First-principles data

Ga2NAs (P3m1), (11-20) surface, 7.1 Å film by PBEsol => surface formation energy 0.1 J/m2
Sn2Ge2S5Se3, 2D slab by revPBE (remark: doubtful) => electron affinity χ 5.4 eV
HfSTe (P3m1, #156), 2D slab, 3L by optB86b-vdW => theoretical band gap 0.0 eV
InBTeF4 (F-43m, #216), neutral Te on the In site (TeIn), 28-atom cell, chemical potentials of the pure elements by PBE => defect formation energy 1.2 eV
diamond (carbon), (111)-oriented surface, film thickness: 16.4 Å, termination: H by PBEsol => electron affinity χ 0.8 eV
Mn2PtNi (Pmmm) by LDA (remark: doubtful) => formation energy 0.0 eV atom⁻¹
hcp elemental cadmium, (0001)-oriented surface, film thickness 13.2 Å by PW91 (remark: doubtful: it includes the strain energy of another functional's geometry) => surface formation energy 0.1 J/m2; vs experimental value: Cd (phase not stated): mean surface energy = 0.67 J/m² (573 K)
B2NAs (C2/m, #12), (010)-oriented surface, film thickness 5.2 Å by r2SCAN+rVV10 => electron affinity χ 5.1 eV
ZrMo3Se3Te5 (Pm, #6) by PBE+D3(BJ) => avg. interlayer spacing 12.96 Å
wurtzite SiGe (P63mc) by r2SCAN => formation energy 0.0 eV atom⁻¹
normal spinel magnesium gallium oxide by LDA => theoretical width of the largest electronic gap close to E_F 3.525 eV, theoretical HOMO-LUMO gap 3.525 eV
bismuth(III) bromide (BiBr3) (P-31m, #162), Br-site Te (TeBr), 5.56% Te doping by PBE0@PBE => theoretical HOMO-LUMO gap 2.406 eV, total magnetic moment per cell 1 μ_B, max. atomic spin moment m_s 0.344 μ_B
half-Heusler ScAuSn (F-43m), (110) surface, 6.9 Å film by PBE => surface formation energy 1.2 J/m2
ThSi2 (I41/amd), neutral Si vacancy, 30-atom cell, Th-rich by r2SCAN => defect formation energy -0.8 eV
SnGeS3Se (C2/m, #12) by PET-OMAD-S (machine-learned potential) => transverse wave speed c_T in a polycrystalline solid 2.496 km s⁻¹, Θ_D (elastic) 295.4 K
TaMoS2Se2 (P-6m2, #187), neutral vacant S site (VS), 24 atoms/cell by r2SCAN+D3(BJ)-ATM => average DOS within approximately ±0.4 eV of the Fermi level 0.191 states/eV per atom
RuAl2 (Fddd), neutral O interstitial, 24-atom cell by PBEsol => largest displacement of a host atom 0.317 Å
platinum nickel silicide (PtNiSi2) (P4mm, #99) by LDA => length of lattice vector a 3.253 Å, lattice parameter c 4.824 Å
In4B2As3P3 (P1, #1) by PET-OMAD-S (machine-learned potential) => mean atomic volume 21 A^3/atom
ordered MoS0.5Se1.5 (P-6m2, #187), Mo-site Sb (SbMo) (site 1 of 3), substitution level 1/12 by PBE+D3(BJ) => length of lattice vector a 3.292 Å, lattice parameter c 24.95 Å, average bond length at the dopant site (6 nearest neighbors) 2.657 Å, atomic volume change ΔΩ/Ω_0 2.338 %
scandium orthoaluminate (ScAlO3) (R3c, #161), (11-20)-oriented surface, film thickness 5.1 Å by LDA => theoretical smallest valence-to-conduction band gap at the same k-point 3.486 eV
titanium(IV) oxide (TiO2) (Pnma, #62), (001)-oriented surface, film thickness 4.5 Å by PBE => electron affinity χ 4.1 eV; vs experimental value: TiO2 (rutile, P42/mnm): electron affinity = 3.9 eV (approximate)
ilmenite-type LiNbO3 (R-3), (10-11) surface, 4.3 Å film by SevenNet-0+D3(BJ) (machine-learned potential) => surface formation energy 1.0 J/m2
titanium niobium tantalum carbide (Ti2NbTa2C5) (R3m, #160), C-site N (NC) (next to 3 Nb and 3 Ta), 20% N doping by PBEsol (remark: doubtful: the average over energy may be far from the value at the Fermi level itself, and can even change the other way) => average DOS within approximately ±0.4 eV of the Fermi level 0.316 states/eV per atom
Lu-Zr-Au compound LuZrAu4 (C2/m, #12), (100)-oriented surface, film thickness 17.8 Å by PBE => mean nearest-neighbor separation 2.925 Å, film thickness measured between the outermost atomic centers 16.31 Å, shortest interatomic contact 2.859 Å
zinc-blende mercury(II) selenide (F-43m, #216), (110)-oriented surface, film thickness 4.3 Å by SCAN (remark: doubtful: it includes the strain energy of another functional's geometry) => surface formation energy 0.1 J/m2
SnSi2Ge3 (P3m1), neutral Si vacancy (site 2 of 4), 48-atom cell by r2SCAN => mean outward displacement of first-shell atoms from the defect site -0.569 Å, largest displacement of a host atom 2.099 Å
CsCl-type ruthenium monosilicide by LDA (remark: doubtful: it includes the strain energy of another functional's geometry) => formation energy -0.7 eV atom⁻¹; vs experimental value: RuSi (phase not stated): formation enthalpy = -15.9 kcal/mol (298 K)
VSiC2 (P3m1, #156), Si-site Ga (Ga_Si) (site 2 of 2), substitution level 1/8 by PBE (remark: doubtful: the average over energy may be far from the value at the Fermi level itself, and can even change the other way) => average DOS within approximately ±0.4 eV of the Fermi level 0.434 states/eV per atom
SrCd (Pm-3m) by SCAN => average DOS within approximately ±0.4 eV of the Fermi level 0.687 states/eV per atom
PtNiGeSi (Pmm2, #25) by PBE (remark: doubtful: it includes the strain energy of another functional's geometry) => formation energy -0.3 eV atom⁻¹
chromic bromide (CrBr3) (R-3, #148), 2D slab, thickness 1 layer by LDA => theoretical band gap 1.3 eV; vs experimental value: bulk CrBr3 (R-3): optical gap = 1.48 eV (1.6 K, photoluminescence)